Crystal	Symmetry	System	Method	Remark	Result	experiment
ScZrRh<sub>2</sub>	Fm-3m	(110) face, t<sub>film</sub> = 4.6 Å	HSEsol	-	calculated bandgap energy 0.00 eV	-
NbCo<sub>2</sub>	Fd-3m	Au replacing Nb, 1/8 substitution	HSE06	-	spin polarization near E<sub>F</sub> 2.62 %; max. atomic spin moment m<sub>s</sub> 2.174 μB	-
Hf<sub>2</sub>Ti<sub>3</sub>VN<sub>6</sub>	Pm	neutral Hf on the Ti site (site 2 of 3), periodic cell with 24 atoms	r2SCAN	doubtful	average DOS within approximately ±0.4 eV of the Fermi level 0.368 states/eV per atom; net μ<sub>spin</sub> per cell 4.309 μB; max. atomic spin moment m<sub>s</sub> 1.850 μB	-
RbFeSe<sub>2</sub>	C2/c	As replacing Se, 1/16 substitution	r²SCAN+rVV10	doubtful: it includes the strain energy of another functional's geometry	substitutional energy 1.92 eV	-
Al	I4/mmm	substitutional Ru impurity, with 3.12% ruthenium	PBEsol	-	average DOS within approximately ±0.4 eV of the Fermi level 0.387 states/eV per atom	-
Ti<sub>2</sub>Se<sub>3</sub>	R-3c	(10-11) face, t<sub>film</sub> = 10.3 Å	r²SCAN+D3(BJ)-ATM	-	ionization energy 5.08 eV	-
HfTiPt<sub>2</sub>Se<sub>8</sub>	-	Nb replacing Pt (site 1 of 2) in a sheet, 1/4 substitution	HISS	-	ionization energy 5.92 eV	-
BaMgAuAg	R3m	(11-20) face, t<sub>film</sub> = 9.5 Å	LDA	doubtful: it includes the strain energy of another functional's geometry	γ<sub>surf</sub> 0.97 J m-2	-
La<sub>2</sub>Ni<sub>3</sub>IrSn<sub>4</sub>	C222	Pb replacing Sn (site 2 of 3), 1/12 substitution	PBEsol	-	substitutional energy 0.85 eV	-
FeCo<sub>2</sub>Pt	P4mm	(110) face, t<sub>film</sub> = 7.4 Å	HSE06	doubtful: it includes the strain energy of another functional's geometry	γ<sub>surf</sub> 1.91 J m-2	-
ZrCo<sub>2</sub>Zn	P4/mmm	neutral vacancy on the Co sublattice, 32-atom supercell, elemental reference states	OFR2	doubtful: it includes the strain energy of another functional's geometry	formation enthalpy 1.28 eV	-
Cu<sub>3</sub>AsS<sub>4</sub>	I-42m	Li replacing As, 1/4 substitution	PBEsol	-	substitutional energy -0.56 eV	-
ScRh<sub>2</sub>PtB	P2/m	-	LDA	-	average DOS within approximately ±0.4 eV of the Fermi level 0.172 states/eV per atom	-
SrPSe<sub>3</sub>	P2<sub>1</sub>/c	(110) face, t<sub>film</sub> = 9.2 Å	HSE12	-	ionization energy 5.00 eV	-
Pb<sub>3</sub>Sn<sub>2</sub>SSe<sub>4</sub>	I4/mmm	neutral Pb on the Sn site, 30-atom supercell, elemental reference states	r2SCAN	doubtful: the cells may differ in a second way, such as a distortion that only some of them made, so their differences needn't come from the stated change	formation enthalpy -0.62 eV	-
Cs2NaScH6	Fm-3m	(110) surface, 6.3 Å film	PBEsol	-	γ<sub>surf</sub> 0.31 J m-2	-
ThRh2B2C	I4/mmm	-	PBEsol	-	single-crystal elastic constant C33 358.4 GPa; single-crystal elastic constant C44 41.66 GPa; Poisson's ratio ν<sub>H</sub> in the Hill approximation 0.361; aggregate compressional wave velocity V<sub>P</sub> 5.648 km/s; polycrystalline transverse sound velocity 2.636 km/s; Debye temperature from elastic wave velocities 381.0 K	-
Ca<sub>4</sub>LaSe<sub>5</sub>	I4/mmm	neutral vacancy on the Ca sublattice (site 2 of 2), 30-atom supercell, elemental reference states	LDA	doubtful: it includes the strain energy of another functional's geometry	formation enthalpy 3.12 eV	-
UBi<sub>2</sub>	P4/nmm	-	r2SCAN	not the ground state	average DOS within approximately ±0.2 eV of the Fermi level 1.475 states/eV per atom; spin polarization near E<sub>F</sub> 61.45 %; max. atomic spin moment m<sub>s</sub> 2.439 μB	ordered moment = 2.1 μB (for U)
PdAuAg<sub>4</sub>	C2/m	(010) face, t<sub>film</sub> = 6.1 Å	r2SCAN	doubtful	average DOS within approximately ±0.2 eV of the Fermi level 0.289 states/eV per atom	-
Mg<sub>2</sub>Cd<sub>4</sub>HgSe<sub>7</sub>	R3m	As replacing Se (site 3 of 7), 1/28 substitution	r²SCAN+D4	doubtful: the moment doesn't fit the electron count, so bands are partly filled on this k-mesh	net μ<sub>spin</sub> per cell 0.556 μB; max. atomic spin moment m<sub>s</sub> 0.134 μB	-
BeCd2Hg2S5	P1	-	HSE06	-	calculated density 5.771 g cm⁻³; average nearest-neighbor distance 2.335 Å; cell length a 5.704 Å; unit-cell parameter b 6.942 Å; lattice constant c 6.948 Å; average nearest-neighbor distance around Cd (CN = 4) 2.547 Å	-
ZrCu<sub>2</sub>Zn	Fm-3m	(110) face, t<sub>film</sub> = 4.3 Å	PET-MAD-S 1.6 (machine-learned potential)	-	γ<sub>surf</sub> 1.67 J m-2	-
FeCoPt<sub>2</sub>	Cm	-	PBEsol+DMFT	-	maximum long-time d-shell magnetic moment in the paramagnetic phase 2.539 μB; largest instantaneous d-shell magnetic moment 2.792 μB	-
Ba2IrO4	P4/mmm	neutral O vacancy, 28-atom cell, from the pure elements	HSE06	not the ground state; doubtful: it includes the strain energy of another functional's geometry	formation enthalpy 3.28 eV	-
Co6Al3Ga5	Pm	-	N12	doubtful: it includes the strain energy of another functional's geometry	ΔE<sub>f</sub> -0.49 eV/atom	-
TlInSe	C2/m	(100) face, t<sub>film</sub> = 21.6 Å	TM	doubtful: it includes the strain energy of another functional's geometry	γ<sub>surf</sub> 0.30 J m-2	-
Na2CoS2	Ibam	Sb substituting for S, 1 in 12	r2SCAN	-	average DOS within approximately ±0.4 eV of the Fermi level 0.246 states/eV per atom; spin polarization near E<sub>F</sub> -36.29 %; net μ<sub>spin</sub> per cell 17.36 μB; max. atomic spin moment m<sub>s</sub> 2.372 μB	-
Rh<sub>2</sub>BiPS<sub>2</sub>	P2<sub>1</sub>	-	HSE06	-	optical absorption threshold at 10 per micron 1.817 eV; optical reflectivity at a wavelength of 589 nm 47.52 %; n at 589 nm 5.085; optical constant k at λ = 589 nm 1.317; n at 193 nm 1.954; optical constant k at λ = 193 nm 2.150	-
In<sub>7</sub>NP<sub>3</sub>As<sub>3</sub>	Imm2	neutral vacancy on the In sublattice (site 6 of 7), periodic cell with 28 atoms	sX-LDA	doubtful: the moment doesn't fit the electron count, so bands are partly filled on this k-mesh	calculated ε(lowest unoccupied) − ε(highest occupied) 0.000 eV; net μ<sub>spin</sub> per cell 2 μB; max. atomic spin moment m<sub>s</sub> 0.812 μB	-
Ca<sub>2</sub>SiTe<sub>2</sub>Se<sub>2</sub>	Cmmm	-	PBEsol+D3(BJ)	doubtful: it includes the strain energy of another functional's geometry	ΔE<sub>f</sub> -0.91 eV/atom	-
MnSiGe	Fmm2	-	PBEsol	-	excess enthalpy over a mechanical mixture of I4/mmm MnSi<sub>2</sub> and I4/mmm MnGe<sub>2</sub> 38.75 meV/atom	-